DFT results

At the SevenNet-l3i5 (machine-learned potential) level, NbRh2Hg (space group I4/mmm) (+2% biaxial strain in the (001) plane) (remark: doubtful: it relaxed to a cell whose proportions differ from the given one's by over 8%) shows a volume of 16.6 Å³/atom.
According to PBEsol+SOC, tetragonal NbRu₄Zn₂Ge (space group #123) has an electronic density of states near the Fermi level (within about 0.2 eV) of 0.818 states/eV per atom.
At the BEEF-vdW level, hexagonal BaPd₃Ga₂ (space group #191) (remark: without LO-TO splitting) shows an ω_max(Γ) of 200 cm⁻¹.
According to GGA-PBEsol, monoclinic Na₂YSbTe₄ (space group #10) (remark: without LO-TO splitting) has an ω_max(Γ) of 180 cm⁻¹.
At the r2SCAN-L level, hexagonal TiAs (space group #194) (at 5 GPa) shows an electronic density of states near the Fermi level (within about 0.2 eV) of 0.470 states/eV per atom.
According to MS2, tetragonal CuPt₂Zn (space group #119) has a heat of formation of -0.25 eV atom⁻¹.
According to RS-DDH+SOC, rhombohedral AgTaCl₆ (space group #148) (+1.5% biaxial (0001) strain at constant perpendicular cell length) has a computed lowest direct bandgap of 4.195 eV.
According to HSE, monoclinic Li₃Tl₂Br₅ (space group #12) ((001)-plane biaxial strain: +1%) has a computed lowest direct bandgap of 4.304 eV.
At the HSE level, InAuNiSn (space group P3m1) (+1.5% biaxial strain in the (11-20) plane, other dimensions held) shows a computed bandgap energy of 0.00 eV.
At the r²SCAN level, tetragonal ordered Sn₀.₅Si₀.₅S₂ (space group #82) (remark: doubtful) shows an average electron effective mass of 0.51 m0.
According to GGA-PBEsol, cubic Zr₂C has a volume of 16.9 Å³/atom.
As measured, TiO2 (I41/amd) has a thermal conductivity of 4.3 W/(m K) (film, 345 nm, along c, 295 K, time-domain thermoreflectance). At the GGA-PBEsol level, anatase TiO₂ (space group #141) (-0.8% [001] uniaxial strain) (remark: doubtful) shows a lattice thermal conductivity κL along c at 300 K of 6.538 W/(m K).